Calculated properties

intermetallic V3PdCu in #129
functional: DFT (r2SCAN)
formation enthalpy: -0.13 eV atom⁻¹

Zr4Ni2N in Fd-3m
functional: DFT (r2SCAN)
surface energy γ of the lowest-energy face in its most stable termination: 1.88 J m⁻²

Ag2HgSiO4 in #42
functional: DFT (r2SCAN)
D_calc: 7.34 g/cc
E_compound − E_competing phases: 81 meV/atom
cohesive energy E_c: 3.98 eV atom⁻¹

(100)-oriented alpha-Sr2VO4 surface
functional: DFT (r2SCAN)
remark: on (100), C next to Sr, H to O
r2SCAN final-state (FS) energy of CH4 split into neighbouring adsorbates: 0.22 eV

V3MoO6 in R3
functional: a search for other structures (r2SCAN+U, from learned potentials' guesses)
energy difference E(lowest other structure found) − E(crystal): -16 meV/atom

PtTe2 in P-3m1
functional: vdW-DF3-opt2
atomic volume: 25.0 Å3/atom
lab value: volume 24.43 Å³/atom (diffraction)

Co13Ir2 in P-1, (212) surface
functional: DFT (r2SCAN)
work function Φ: 5.13 eV

Cr47C48Se in P-62m, no spin
functional: DFT (r2SCAN)
formation enthalpy: 0.16 eV atom⁻¹

LaSnBi in Cmcm, (130) surface
functional: RPBE
energy of oxygen adsorption with the revised Perdew–Burke–Ernzerhof (RPBE) functional: -2.16 eV

Nb6V3Ni3C2 in Imm2
functional: DFT (r2SCAN)
bulk modulus B_0: 226 GPa

α-cesium perrhenate in #141
functional: DFT (r2SCAN)
formation enthalpy: -2.05 eV atom⁻¹
lab value: CsReO4 (Pnma): formation enthalpy -1076 kJ/mol (298 K)

(121)-oriented intermetallic RuIr4 surface in #87
functional: RPBE
energy of nitrogen adsorption with the revised Perdew–Burke–Ernzerhof (RPBE) functional: -0.17 eV